How well do first-principles methods describe Er2Sn2O7 (Fd-3m)?

Highest zone-center phonon (calculated without LO-TO splitting). Calculations give 758 cm⁻¹ with DFT (r2SCAN). Measurements give 751 cm⁻¹ (Raman).

Bulk modulus. Calculations give 193 GPa with DFT (r2SCAN). Experiment gives 193 GPa (polycrystal, ultrasonic resonance) and 193.5 GPa (powder, ultrasonic resonance).

Lattice constant a. Calculations give 10.35 Å with DFT-PBEsol. Experiment gives 10.35 Å (powder).